Simulation summary

Formula & Space group & System & Method & Remark & Result & experimental value \\
\hline
boron monoarsenide (BAs) & #194 & sheet, 3 layers & HSE03 & - & calculated bandgap energy 0.27 eV & bulk BAs (zincblende, F-43m): band gap 1.83 eV (single crystal, UV-Vis transmission) \\
1T-PtSe2 & P-3m1 & sheet, 1 layer & GGA-PBE & - & calculated bandgap energy 1.41 eV & PtSe2 (layered 1T, P-3m1): band gap 1.8 eV (monolayer, scanning tunneling spectroscopy) \\
ordered In$_{0.75}$Al$_{0.25}$P (010) & #8 & 10.3 Å film & revPBE & - & electron affinity (EA) 3.95 eV & - \\
YSc$_{3}$AlN$_{5}$ & #44 & - & PET-MAD-S 1.6 (machine-learned potential) & - & cell volume per atom 11.5 Å³/atom & - \\
Ta3Nb & Cmmm & (010) surface, 9.4 Å film & PET-OMAD-S (machine-learned potential) & - & specific surface energy 2.42 J m⁻² & - \\
half-Heusler MnPtSb & - & point defect v$_\text{Mn}$[0], 24-atom cell, from the pure elements & PET-OMat-S (machine-learned potential) & - & E$_{form}$ 0.85 eV & - \\
ordered Sn$_{0.25}$Si$_{0.75}$O$_{2}$ & #65 & point defect v$_\text{O}$[0] (next to 2 Si and 1 Sn), 24-atom cell, from the pure elements & GGA-PBEsol & - & E$_{form}$ 4.72 eV & - \\
ordered Si$_{1.5}$Ge$_{1.5}$N$_{4}$ & #6 & point defect v$_\text{N}$[0] (site 7 of 8), 28-atom cell, from the pure elements & GGA-PBE & - & E$_{form}$ 2.78 eV & - \\
ordered Ta$_{0.5}$Nb$_{0.5}$SeTe & #187 & point defect Sb$_\text{Se}$, 1 in 8 & PBE+D3(BJ) & - & density of electronic states g(E) within roughly 0.4 eV on either side of the Fermi level 0.748 states/eV per atom & - \\
rocksalt lead monosulfide (001) & - & 14.8 Å film & GGA-PBE & - & calculated lowest direct band-gap energy E$_{dir}$ 0.740 eV & bulk PbS (rocksalt, Fm-3m): smallest direct gap 0.41 eV (300 K, direct) \\
CoNi$_{3}$Si$_{8}$ & #47 & point defect v$_\text{Ni}$[0] (site 1 of 2), 24-atom cell & DFT-LDA & - & density of electronic states g(E) within roughly 0.4 eV on either side of the Fermi level 0.264 states/eV per atom & - \\
InGaSSe & P3m1 & neutral Se vacancy (next to 3 Ga), 32-atom cell, from the pure elements & PBE+D3 & doubtful: it includes the strain energy of another functional's geometry & E$_{form}$ 2.92 eV & - \\
YGaInN3 & Cc & - & GGA-PBE & - & density ρ 5.796 g cm⁻³; average nearest-neighbor distance ⟨d$_{NN}$⟩ 2.059 Å; lattice parameter along the a axis 10.72 Å; cell length b 6.153 Å; unit-cell parameter c 5.482 Å; interaxial angle β in the conventional cell 90.00 deg & - \\
ferroelectric orthorhombic hafnium(IV) oxide (100) & - & 10.6 Å film & PW91 & doubtful: it includes the strain energy of another functional's geometry & specific surface energy 1.22 J m⁻² & - \\
alpha-gallium sesquioxide & #167 & - & r²SCAN & - & elastic tensor component C$_{44}$ 87.59 GPa; Poisson's ratio (Voigt–Reuss–Hill average) 0.307; longitudinal acoustic velocity (polycrystalline average) 7.603 km/s; polycrystalline transverse sound velocity 4.009 km/s; elastic Debye temperature θ$_{D}$ 627.0 K & Ga2O3 (C2/m): Debye temperature 738 K; Ga2O3 (β, C2/m): Poisson's ratio 0.295 (single crystal) \\
BAlSb$_{2}$ & #160 & - & GGA-PBEsol & - & density of electronic states g(E) within roughly 0.4 eV on either side of the Fermi level 0.085 states/eV per atom & - \\